Simulation summary

In experiments on BAs (F-43m), the volume is 13.63 Å³/atom (diffraction). PBEsol gives wurtzite BAs a volume per atom of 13.6 Å^3/atom.
r2SCAN gives zinc-blende InSb (uniaxial strain ε = +2% along [110]) a ΔE vs. the undeformed cell of 2.408 meV/atom and a stress along the uniaxial loading direction (positive for tension) of 1.118 GPa.
In the lab, unstrained Ni (Fm-3m) shows a saturation moment per atom of 0.62 μB (experimental value quoted from the CRC Handbook). r2SCAN gives hexagonal close-packed Ni (+3% shear deformation between [1$\bar{1}$00] and [11$\bar{2}$0]) a magnetic moment per atom of 0.69 μB per atom.
HSE06 predicts that intermetallic MgPd$_{3}$Cu$_{2}$ [P$\bar{3}$m1, trigonal] has an elastic modulus C$_{33}$ of 228.4 GPa, an elastic modulus C$_{44}$ of 42.04 GPa, a Poisson's ratio ν$_{H}$ in the Hill approximation of 0.333, a polycrystalline longitudinal sound velocity of 4.617 km/s, a shear sound speed (polycrystalline) of 2.312 km/s and a Debye temperature from elastic constants of 319.6 K.